Computed values

DD-r2SCANH gives FrAgS (space group Cmcm) a calculated min. direct gap of 3.614 eV.

SevenNet-0 (machine-learned potential) gives Fe$_5$Al$_4$Si (iron aluminum silicide) (space group P4/mmm, tetragonal) a volume of 11.6 Å3/atom.

HLE16 predicts that trigonal selenium (+4.5% biaxial (0001) strain at constant perpendicular cell length) has a calculated band gap of 1.39 eV. As measured, unstrained Se (grey (trigonal), P3121) has a band gap of 1.8 eV.

LDA gives Ta$_2$Se (tantalum selenide) (space group P4/nmm, tetragonal) (+1% isotropic strain within the (001) plane) a volume of 18.1 Å3/atom. When unstrained Ta2Se (P4/nmm) is measured, the volume is 18.67 Å³/atom (diffraction).

r2SCAN predicts that YCdRbBrCl$_5$ (space group P1, triclinic) (remark: doubtful) has a harmonic mean of the directional hole effective masses of 6.780 m₀.

r2SCAN predicts that BaCdIn$_3$ intermetallic (space group I-4m2, tetragonal) has an a-axis length of 4.878 Å, a c-axis lattice parameter of 12.37 Å, a calculated density of 6.704 g cm⁻³, an avg. NN distance r$_{NN}$ of 3.070 Å, a minimum distance from Ba to its nearest neighbors of 3.733 Å and a largest Ba–ligand distance in the first coordination shell of 3.939 Å.

PBEsol gives α-gallium oxide (space group R-3c, rhombohedral) (+3% isotropic strain within the (10-10) plane) a strain energy of 18.42 meV/atom and an average in-plane normal stress (+ tensile, − compressive) of 10.04 GPa.

PBEsol predicts that Cr$_2$Ta$_2$C$_3$ (chromium tantalum carbide) (space group C2/m, monoclinic) has a Debye characteristic temperature from elastic data of 589.8 K.

r2SCAN predicts that Sc$_2$TiN$_3$ (scandium titanium nitride) (space group I4/mmm, tetragonal) has a lowest zone-centre optic mode frequency (negative when imaginary) of 245.8 cm⁻¹.

PBEsol gives RuZn$_2$Pd intermetallic (space group Cmmm, orthorhombic) a calculated band gap of 0.00 eV.

r2SCAN predicts that LaCaNiCu intermetallic (space group Amm2, orthorhombic) has a density of states within about 0.2 eV of the Fermi energy of 0.722 states/eV per atom, an isotropically averaged Drude plasma energy of 3.608 eV and a direction-averaged ρλ of 15.45 10⁻¹⁶ Ω m².

LDA gives VSi$_2$ (vanadium disilicide) (space group Fddd, orthorhombic) (-0.5% isotropic strain within the (100) plane) a density of states within about 0.2 eV of the Fermi energy of 0.491 states/eV per atom.